When GaAs (P42/mnm) is calculated with DFT-LDA, the computed band-gap energy is 0.29 eV. In experiments on GaAs (phase not stated), the band gap is 1.42 eV (approximate, undoped). When Nb2Ru3Sn2 (R3m, no. 160) is calculated with DFT-LDA (remark: doubtful: the gap is so narrow that the bands may be crossed or inverted), the computed band-gap energy is 0.02 eV. When Ag3Br5Na2 (C2/m, no. 12) is calculated with hybrid DFT (HSE06), the computed band-gap energy is 2.81 eV. We ran rMS-RPBEl on 2H-MoTe2 (P63/mmc) (+2% uniaxial strain along [11-20], other dimensions held) and found that its computed band-gap energy is 0.84 eV. As measured, unstrained MoTe2 (2H, P63/mmc) has a band gap of 1.0 eV. When AgAl4 (R-3m, no. 166) (-1% [11-20] uniaxial strain) is calculated with HSEsol, the computed band-gap energy is 0.00 eV. When CdGe2O10Si2Zn (C2, no. 5) is calculated with DFT-LDA, the computed band-gap energy is 2.04 eV. When In2Ga3As2Sb3 (R3m) (-0.5% biaxial strain in the (10-10) plane) is calculated with hybrid DFT (HSE06), the computed band-gap energy is 0.00 eV. We ran RS-DDH on tetragonal scheelite BiO4V (+2% [001] uniaxial strain) and found that its computed band-gap energy is 3.44 eV. When NbRuTa2 (P4/mmm, no. 123) (under biaxial strain of -2.25% in the (100) plane) is calculated with OFR2, the computed band-gap energy is 0.00 eV. We ran HSE12 on C3Nb3Ta2Ti (R3, no. 146) and found that its computed band-gap energy is 0.00 eV. When AsHHgSr (P3m1, no. 156) is calculated with QSGW, the computed band-gap energy is 1.13 eV. When FrInO2 (I-42d) is calculated with TASK, the computed band-gap energy is 3.29 eV. When Br3OW (C2/m, no. 12) (-1% [100] uniaxial strain) is calculated with rVV10, the computed band-gap energy is 0.00 eV. When LaCuGa2Al (Imm2) is calculated with hybrid DFT (HSE06), the computed band-gap energy is 0.00 eV. We ran evGW0@PBEsol on cubic MgO2 (under biaxial strain of -1% in the (001) plane) and found that its computed band-gap energy is 8.03 eV. As measured, MgO2 (Pa-3) has an optical gap of 4.41 eV (nanostructure, UV-Vis absorption). We ran hybrid DFT (HSE06) on BeZnTe2 (Pmc21) and found that its computed band-gap energy is 2.50 eV. When S5TeZr3 (P3m1, no. 156) (under uniaxial strain of +3% in the [11-20] direction, other dimensions fixed) is calculated with rVV10, the computed band-gap energy is 0.00 eV. When Ba2TiMnSe6 (P-3m1) (+0.75% biaxial strain in the (0001) plane) is calculated with hybrid DFT (HSE06) (remark: not the ground state), the computed band-gap energy is 0.00 eV. When As2LaNi2Zn (P-3m1, no. 164) (using the MgLaNi2As2 cell parameters) is calculated with HISS, the computed band-gap energy is 0.00 eV. We ran PBE0 on AsNOTh2 (P3m1, no. 156) (under biaxial strain of +1% in the (0001) plane) and found that its computed band-gap energy is 2.28 eV. We ran hybrid DFT (HSE06) on Cs2H2STe (Pm, no. 6) and found that its computed band-gap energy is 3.61 eV. We ran N12-SX on HfO2 (P4_2/nmc, no. 137) (at a pressure of 7.5 GPa) and found that its computed band-gap energy is 6.61 eV. Experiment gives HfO2 (monoclinic, P21/c) at ambient pressure a band gap of 5.8 eV. When GeVZr (I4/mmm, no. 139) is calculated with HISS, the computed band-gap energy is 0.00 eV. When KAgZn3O4 (Cm) (+1.6% biaxial strain in the (010) plane) is calculated with DD-r2SCANH, the computed band-gap energy is 2.37 eV.